Simulation summary

We ran PBEsol on Tl<sub>3</sub>AsS<sub>3</sub> in R3m, rhombohedral (pressure: 1.5 GPa) and found that its atomic volume is 24 Å³ per atom. In experiments on Tl3AsS3 (R3m) at ambient pressure, the volume is 26.41 Å³/atom (diffraction).
When V<sub>3</sub>Co<sub>2</sub>NiSi<sub>3</sub> in P3m1, trigonal is calculated with PBE, the atomic volume is 14 Å³ per atom.
When ZrTiO<sub>4</sub> in P2<sub>1</sub>, monoclinic is calculated with PET-OMat-S (machine-learned potential), the atomic volume is 11 Å³ per atom.
We ran PBE on PbZrO<sub>2</sub>Se in P4/mmm, tetragonal and found that its atomic volume is 19 Å³ per atom.
When B<sub>2</sub>Al<sub>2</sub>N<sub>3</sub>P in Pmm2, orthorhombic is calculated with LDA, the atomic volume is 9 Å³ per atom.
We ran SevenNet-l3i5 (machine-learned potential) on Hf<sub>2</sub>Ti<sub>3</sub>Mo<sub>3</sub>N<sub>8</sub> in Pm, monoclinic and found that its atomic volume is 11 Å³ per atom.
When CrFeP<sub>2</sub> in P-3m1, trigonal is calculated with PBEsol, the atomic volume is 12 Å³ per atom.
We ran LDA on Hf<sub>3</sub>Ti<sub>2</sub>Ga<sub>3</sub> in P6<sub>3</sub>/mcm, hexagonal (biaxially strained by -1.2% in the (0001) plane) and found that its atomic volume is 17 Å³ per atom.
We ran PBE on BaSrTi<sub>2</sub>O<sub>6</sub> in Imm2, orthorhombic (biaxially strained by +3.6% in the (010) plane) and found that its atomic volume is 14 Å³ per atom.
When Rb<sub>2</sub>Sn<sub>2</sub>O<sub>5</sub> in P4/mmm, tetragonal (ε_[100] = +1.2%, uniaxial) is calculated with SevenNet-0 (machine-learned potential), the atomic volume is 17 Å³ per atom.
We ran vdW-DF-cx on LiSbTe<sub>2</sub> in P-3m1, trigonal and found that its atomic volume is 28 Å³ per atom.
When SmV<sub>4</sub>Cu<sub>3</sub>O<sub>12</sub> in C2/m, monoclinic is calculated with PBE+U, the atomic volume is 10 Å³ per atom.
We ran SevenNet-l3i5 (machine-learned potential) on Na<sub>4</sub>Mn<sub>4</sub>PAs<sub>3</sub> in P4mm, tetragonal (biaxially strained by +0.8% in the (100) plane) and found that its atomic volume is 19 Å³ per atom.
We ran rev-vdW-DF2 on h-BN in P63/mmc (started as P63/mmc) and found that its atomic volume is 9 Å³ per atom. As measured, it has a volume of 9.04 Å³/atom (diffraction).
When CdMnTe<sub>2</sub> in R3m, rhombohedral (ε_[11-20] = -2.25%, uniaxial) is calculated with SevenNet-0+D3(BJ) (machine-learned potential) (remark: not the ground state), the atomic volume is 32 Å³ per atom.
We ran MEAM (force field) on MnFe<sub>2</sub>CoNi<sub>8</sub> in Pmm2, orthorhombic (ε_[010] = +2.4%, uniaxial) and found that its atomic volume is 11 Å³ per atom.
We ran PBEsol on GeSi2C3 in P3m1 and found that its atomic volume is 11 Å³ per atom.
When A15 Ti<sub>3</sub>Hg is calculated with rVV10, the atomic volume is 18 Å³ per atom. Experimentally, it has a volume of 17.44 Å³/atom (diffraction).
When AlTaO4 in Cmc21 (at 5 GPa) is calculated with PBEsol, the atomic volume is 11 Å³ per atom. In the lab, AlTaO4 (C2/m) at ambient pressure shows a volume of 11.73 Å³/atom (diffraction).
We ran PBE on C1b MnPtSn (pressure: 3 GPa) and found that its atomic volume is 19 Å³ per atom. In experiments on MnPtSn (F-43m) at ambient pressure, the volume is 20.48 Å³/atom (diffraction).
We ran PBEsol on Na2SrV4O12 in P4/nbm (-1.5% uniaxial strain along [110]) and found that its atomic volume is 15 Å³ per atom. As measured, unstrained Na2SrV4O12 (P4/nbm) has a volume of 14.77 Å³/atom (diffraction).
When Ga<sub>2</sub>NP in P3m1, trigonal is calculated with r2SCAN, the atomic volume is 16 Å³ per atom.
We ran PBE on SnTiN<sub>2</sub> in R-3m, rhombohedral (pressure: 15 GPa) and found that its atomic volume is 12 Å³ per atom.
We ran PBE+D3(BJ) on In3GaSe2S2 in P3m1 (+3% biaxial strain in the (0001) plane) and found that its atomic volume is 27 Å³ per atom.
When Zn<sub>6</sub>STe<sub>5</sub> in P-4m2, tetragonal is calculated with r2SCAN, the atomic volume is 27 Å³ per atom.
When Mn4N in Pm-3m is calculated with PET-OMat-S (machine-learned potential), the atomic volume is 11 Å³ per atom. Experimentally, Mn4N (Pm-3m) has a volume of 11.57 Å³/atom (diffraction).
When Nb2S2SeTe in P3m1 (P3m1 order with 23% unlike pairs) is calculated with PBE+D3(BJ), the atomic volume is 21 Å³ per atom.
We ran PET-OMat-S (machine-learned potential) on SnSi2 in P3m1 and found that its atomic volume is 25 Å³ per atom.
We ran PBE on Ba<sub>2</sub>Ti<sub>2</sub>N<sub>3</sub>F<sub>3</sub> in Cm, monoclinic and found that its atomic volume is 15 Å³ per atom.
When ScCdInO4 in R3m is calculated with PBE, the atomic volume is 14 Å³ per atom.
When Cd<sub>5</sub>S<sub>4</sub>Te in R-3m, rhombohedral is calculated with PBEsol, the atomic volume is 21 Å³ per atom.
When WMoS<sub>4</sub> in P-6m2, hexagonal is calculated with rev-vdW-DF2, the atomic volume is 18 Å³ per atom.